Within DFT (PBEsol), monoclinic InGaO3 (C2/m) (-1.5% biaxial strain in the (001) plane) is found to have an a-axis lattice constant of 12.80 Å, a b of 3.184 Å, a c-axis length of 6.087 Å, a D$_{calc}$ of 6.356 g/cm3, an avg. NN distance r$_{NN}$ of 1.898 Å and a distance from oxygen to the closest atom in its first coordination shell of 1.828 Å.
A 2D form of TaNBr was studied in DFT (PBE), where its avg. NN distance r$_{NN}$ equals 2.292 Å, its distance between the outermost atomic planes equals 2.772 Å, its a-axis lattice constant equals 3.302 Å and its avg. NN distance at the Ta site (3 neighbors) equals 2.034 Å.
HfSnS$_2$Se$_2$ (P3m1, no. 156) (-3.6% biaxial strain in the (0001) plane) was studied in SevenNet-l3i5+D3(BJ) (machine-learned potential), where its mean atomic volume equals 22.5 Å3/atom.
BaCaHf$_2$O$_6$ (Pm, no. 6) was studied in PBE0+D3(BJ), where its theoretical band-gap energy equals 5.89 eV.
Within SevenNet-0+D3(BJ) (machine-learned potential), MgCdZn2O4 (P3m1) (+0.75% uniaxial strain along [11-20]) is found to have a strain energy of 0.205 meV per atom and a stress along the uniaxial loading direction (positive for tension) of 0.661 GPa.
Within DFT (PBEsol), In$_2$GaAl$_2$P$_5$ (R3m, no. 160) is found to have an isotropic aggregate V$_S$ of 3.247 km s⁻¹ and a θ$_D$^el of 382.8 K.
β-GaSe (P63/mmc) (-1% biaxial strain in the (0001) plane) was studied in PBE+D3(BJ), where its lattice strain perpendicular to the (0001) planes equals 0.516 %.
Within PET-OMAD-S (machine-learned potential), In6Se7 (P21/m) is found to have a ΔH$_f$ of -0.47 eV/atom.
SnSi$_5$Ge$_6$ (C2, no. 5) (+3% uniaxial strain along [010], other dimensions held) was studied in AM05 (remark: doubtful), where its electron band mass equals 0.14 m0.
Sb2Se2Te (R-3m) (+2% biaxial strain in the (0001) plane) was studied in PET-MAD-S 1.6+D3(BJ) (machine-learned potential), where its strain energy equals 4.870 meV per atom and its average in-plane normal stress (+ tensile, − compressive) equals 1.344 GPa.
Zr$_2$AlN MAX phase (+1% biaxial strain in the (0001) plane) was studied in PET-MAD-S 1.6 (machine-learned potential), where its mean atomic volume equals 16.7 Å3/atom.
Within r2SCAN meta-GGA, B2 TiRu (Pm$\bar{3}$m, no. 221) is found to have a mean atomic volume of 14.5 Å3/atom. As measured, it has a volume of 14.42 Å³/atom (diffraction).
Within PBE+D3(BJ), double perovskite Cs2AgInBr6 (Fm-3m) (remark: without LO-TO splitting) is found to have a highest phonon wavenumber at q = 0 (without LO–TO splitting) of 165 cm^-1.
Within GW (G₀W₀@PBE), RbAlO$_2$ (Fd$\bar{3}$m, no. 227) is found to have a theoretical smallest valence-to-conduction band gap at the same k-point of 5.745 eV.
MgGeN$_2$ (R3m, no. 160) (+1.5% biaxial strain in the (0001) plane) was studied in DFT (PBEsol), where its mean atomic volume equals 12.3 Å3/atom.
NiAg (P$\bar{6}$m2, no. 187) was studied in PET-OMat-S (machine-learned potential), where its elastic constant C$_{44}$ equals 38.61 GPa, its Poisson's ratio (Voigt–Reuss–Hill average) equals 0.327, its longitudinal sound velocity v$_l$ (polycrystalline) equals 4.508 km s⁻¹, its isotropic aggregate V$_S$ equals 2.287 km s⁻¹ and its θ$_D$^el equals 314.7 K.